| crystal | symmetry | system | theory | calculated band gap [eV] | experiment |
|---|---|---|---|---|---|
| KNaTl2O2 | Cm | (010) surface, 3.5 Å film | HISS | 2.73 | - |
| orthorhombic dichromium boride | - | - | HSE06 | 0.00 | band gap 0 eV (a metal, no gap) |
| LaRhNiP$_2$ (100) surface | P4/nmm, no. 129 | 8.1 Å thick film | r2SCAN | 0.00 | - |
| Ga$_7$N$_3$Sb$_2$As$_2$ | P1, no. 1 | - | HSE06 | 0.77 | - |
| Pt$_4$TiSi$_3$ | Cmm2, no. 35 | - | LDA | 0.00 | - |
| NiCuAl$_2$ (110) surface | Fm$\bar{3}$m, no. 225 | 10.3 Å thick film | PBEsol | 0.00 | - |
| ordered Zr$_{0.75}$Ti$_{0.25}$CoGe | Cm, no. 8 | - | HSE06 | 0.00 | - |
| FeNiZn$_2$ | P4/mmm, no. 123 | - | PBEsol | 0.00 | - |
| Ti4CrPd3 | P4/mmm | - | GAM | 0.00 | - |
| ScAuSn (10$\bar{1}$0) surface | P6$_3$mc, no. 186 | 15.7 Å thick film | AM05 | 0.00 | - |
| HfCo6Ga5 | Cmmm | (010) surface, 18.3 Å film | HSE06 | 0.00 | - |
| ordered Hf$_{0.5}$Ti$_{1.5}$CN | C2/m, no. 12 | - | PBEsol | 0.00 | - |